Simulation summary

1. Ga1 P1: DFT (r2SCAN) ωTO(Γ) 360 cm-1 [observed: zone-centre TO phonon 366 cm⁻¹ (zincblende, 298 K)]
2. monoclinic CuO [C2/c]: HSEsol enthalpy of formation -0.74 eV atom⁻¹ [observed: formation enthalpy -155.2 kJ/mol (monoclinic, 298 K)]
3. Ba3 O13 V4 [C2/c]: PBE0 calculated Eg 5.46 eV
4. Ba2 In1 Sb1 Se5 [Cmc2₁]: revPBE atomic volume 32.1 Å³ per atom [observed: volume 29.56 Å³/atom (153 K, diffraction)]
5. Ba1 Cu2 Ge1 S4 [P3₁21]: hybrid DFT (HSE06) calculated min. direct gap 2.48 eV [observed: band gap 2.47 eV (powder)]
6. rock-salt TiN [Fm-3m]: optB86b-vdW unit-cell edge length a 4.226 Å [observed: a = 4.242 Å (rock-salt, relaxed)]
7. perovskite KZnF₃: r2SCAN0 enthalpy of formation -2.94 eV atom⁻¹
8. Cs2SnI6 [Fm-3m]: r2SCAN0 enthalpy of formation -1.12 eV atom⁻¹